B2 cobalt aluminide / HSEsol (remark: without LO-TO splitting) / highest optical phonon frequency at Γ 350 cm^-1
6H-silicon carbide, (112̄0) biaxial strain, ε = +2% / GGA-PBEsol (remark: without LO-TO splitting) / highest optical phonon frequency at Γ 891 cm^-1 [experiment: unstrained SiC (3-layer polytype, F-43m): highest zone-centre phonon 795 cm⁻¹ (Raman)]
Li₂CdSnS₃Se (Cm, no. 8) / HSE06 hybrid DFT (remark: without LO-TO splitting) / highest optical phonon frequency at Γ 361 cm^-1
CoBiTe (Pmn2₁, no. 31) / r2SCAN meta-GGA (remark: without LO-TO splitting) / highest optical phonon frequency at Γ 236 cm^-1
MoGeSi (I4mm, no. 107) / PET-OMAD-S (machine-learned potential) (remark: without LO-TO splitting) / highest optical phonon frequency at Γ 346 cm^-1
Ca2Os2Ge2C (C2/m) / PET-OMat-S (machine-learned potential) (remark: without LO-TO splitting) / highest optical phonon frequency at Γ 928 cm^-1
Ba₂TlSbO₆ (I4/m, no. 87) / DFT-LDA (remark: without LO-TO splitting) / highest optical phonon frequency at Γ 706 cm^-1
SrFe₂SiP (I4mm, no. 107), in the CaFe₂SiP lattice / r2SCAN meta-GGA (remark: without LO-TO splitting) / highest optical phonon frequency at Γ 456 cm^-1
Sn3Ge2S10 (P-3m1), -0.8% biaxial strain in the (0001) plane / r2SCAN+rVV10 (remark: without LO-TO splitting) / highest optical phonon frequency at Γ 387 cm^-1
chalcopyrite silver gallium sulfide, (110) biaxial strain, ε = +3% / PET-OMat-S (machine-learned potential) (remark: without LO-TO splitting) / highest optical phonon frequency at Γ 317 cm^-1 [experiment: unstrained AgGaS2 (I-42d): highest zone-centre phonon 368 cm⁻¹ (a transverse E mode)]
Al₅Sb₃As₂ (Cm, no. 8), (001) biaxial strain, ε = +2.25% / SevenNet-0 (machine-learned potential) (remark: without LO-TO splitting) / highest optical phonon frequency at Γ 304 cm^-1
Cs₂MgI₂Cl₂ (I4/mmm, no. 139), ε_[100] = -2.25%, uniaxial / GGA-PBEsol (remark: without LO-TO splitting) / highest optical phonon frequency at Γ 217 cm^-1
CaSn₂Se₃ (P3̄m1, no. 164) / PET-MAD-S 1.6 (machine-learned potential) (remark: without LO-TO splitting) / highest optical phonon frequency at Γ 216 cm^-1
ScGaAlN₃ (Imm2, no. 44), pressure: 2.5 GPa / r2SCAN meta-GGA (remark: without LO-TO splitting) / highest optical phonon frequency at Γ 661 cm^-1
ZnHfN₂ (I4̄2d, no. 122), (001) biaxial strain, ε = +2.4% / GGA-PBEsol (remark: without LO-TO splitting) / highest optical phonon frequency at Γ 726 cm^-1
KSeO4 (P-1) / HISS (remark: without LO-TO splitting) / highest optical phonon frequency at Γ 1056 cm^-1
Mg₂ZrTiO₆ (C2/m, no. 12) / GGA-PBEsol (remark: without LO-TO splitting) / highest optical phonon frequency at Γ 786 cm^-1
B2 YAl / PET-OMAD-S (machine-learned potential) (remark: without LO-TO splitting) / highest optical phonon frequency at Γ 238 cm^-1
CaV₂O₆ (calcium metavanadate) (C2/m, no. 12), (001) biaxial strain, ε = -4.5% / GGA-PBEsol (remark: without LO-TO splitting) / highest optical phonon frequency at Γ 999 cm^-1 [experiment: unstrained CaV2O6 (C2/m): highest zone-centre phonon 958 cm⁻¹ (powder, Raman spectroscopy)]
Ti₂Cr (Cmcm, no. 63) / HSE06 hybrid DFT (remark: without LO-TO splitting) / highest optical phonon frequency at Γ 325 cm^-1
Al₃InSe₄ (Pm3̄m, no. 221), ε_[110] = +1.6%, uniaxial / PET-MAD-S 1.6 (machine-learned potential) (remark: without LO-TO splitting) / highest optical phonon frequency at Γ 193 cm^-1
Ag₂PAsO₆ (P1̄, no. 2) / GGA-PBEsol (remark: without LO-TO splitting) / highest optical phonon frequency at Γ 923 cm^-1
HfSnS₄ (P3m1, no. 156), ε_[11̄00] = +1.5%, uniaxial / rVV10 (remark: without LO-TO splitting) / highest optical phonon frequency at Γ 331 cm^-1
Hf₂Ti₂O (P4/mmm, no. 123) / HSE06 hybrid DFT (remark: without LO-TO splitting) / highest optical phonon frequency at Γ 479 cm^-1